rVV10 run on C28H20F4N6 in #11, at p = 3 GPa finished: lattice parameter a = 6.155 Å, cell length b = 22.75 Å, cell parameter along the c axis = 7.882 Å, theoretical density = 1.693 g/cm3, average nearest-neighbor distance ⟨dNN⟩ = 1.194 Å, volumetric strain = -12.86 % [measured: C28H20F4N6 (P21/m): a = 6.669, b = 22.884, c = 8.37 Å (single crystal, 300 K, single-crystal X-ray diffraction, on the paper's own axes)]
r2SCAN meta-GGA run on Ti3Pd5 in #123 finished: lattice parameter a = 3.275 Å, cell parameter along the c axis = 11.45 Å, theoretical density = 9.135 g/cm3, average nearest-neighbor distance ⟨dNN⟩ = 2.659 Å, minimum distance from Pd to its nearest neighbors = 2.608 Å, longest Pd bond length in the first coordination shell = 3.275 Å [measured: a = 3.263, c = 11.436 Å (tetragonal tP8)]
HSE06+D3 run on C18H12 in #15, at p = 1 GPa finished: lattice parameter a = 22.22 Å, cell length b = 5.900 Å, cell parameter along the c axis = 8.166 Å, theoretical density = 1.426 g/cm3, average nearest-neighbor distance ⟨dNN⟩ = 1.146 Å, minimum distance from C to its nearest neighbors = 1.078 Å [measured: C18H12 (C2/c): b = 6.205 Å (synchrotron powder X-ray diffraction, on the paper's own axes)]
r2SCAN meta-GGA run on Mg2Be2ZnTe5 in #160, at p = 0.5 GPa finished: lattice parameter a = 3.980 Å, cell parameter along the c axis = 49.85 Å, theoretical density = 5.611 g/cm3, average nearest-neighbor distance ⟨dNN⟩ = 2.785 Å, minimum distance from Mg to its nearest neighbors = 2.901 Å, longest Mg bond length in the first coordination shell = 2.966 Å
r2SCAN meta-GGA run on Ti3Co2PtSi3 in #8, +1% [001] uniaxial strain finished: lattice parameter a = 13.07 Å, cell length b = 3.841 Å, cell parameter along the c axis = 5.414 Å, theoretical density = 6.734 g/cm3, average nearest-neighbor distance ⟨dNN⟩ = 2.360 Å, minimum distance from Pt to its nearest neighbors = 2.449 Å
r2SCAN meta-GGA run on Au9AgIn2 in P4/mmm finished: lattice parameter a = 4.202 Å, cell parameter along the c axis = 12.31 Å, theoretical density = 16.12 g/cm3, average nearest-neighbor distance ⟨dNN⟩ = 2.924 Å
r2SCAN meta-GGA run on VW3O8 in Immm, -1.2% uniaxial strain along [001] finished: lattice parameter a = 5.688 Å, cell length b = 6.809 Å, cell parameter along the c axis = 6.774 Å, theoretical density = 9.247 g/cm3, average nearest-neighbor distance ⟨dNN⟩ = 1.952 Å, minimum distance from W to its nearest neighbors = 1.961 Å
r2SCAN meta-GGA run on In2SbAs in #115, +0.5% [110] uniaxial strain finished: lattice parameter a = 4.499 Å, cell parameter along the c axis = 12.60 Å, theoretical density = 5.552 g/cm3, average nearest-neighbor distance ⟨dNN⟩ = 2.731 Å, minimum distance from Sb to its nearest neighbors = 2.811 Å, longest Sb bond length in the first coordination shell = 2.813 Å